Computed values

As measured, NbAs (I41md) has a band gap of 0 eV (metallic, no gap). When NbAs (I4<sub>1</sub>md) is calculated with PBE, the calculated energy band gap is 0.0 eV.

When Pt3Fe (Pm-3m) (on the lattice of Pt3Sn) is calculated with PBE, the longitudinal wave velocity of the polycrystalline aggregate is 3.411 km/s, the isotropic aggregate V<sub>S</sub> is 1.790 km/s and the Debye temperature (elastic) is 233.1 K.

When an ultrathin sheet of WMoSe<sub>4</sub> (uniaxially strained by +1.6% along a shortest lattice vector) is calculated with Stillinger-Weber (force field), the E(ε) − E(0) is 2.769 meV/atom and the in-plane uniaxial stress (+ tensile, − compressive) is 1.767 N/m.

When NaBe2BO3F2 (C2) is measured, the volume is 10.66 Å³/atom (diffraction). We ran r²SCAN on NaBe<sub>2</sub>BO<sub>3</sub>F<sub>2</sub> (R32) (remark: doubtful: it relaxed to a cell whose proportions differ from the given one's by over 8%) and found that its cell volume per atom is 10 A^3/atom.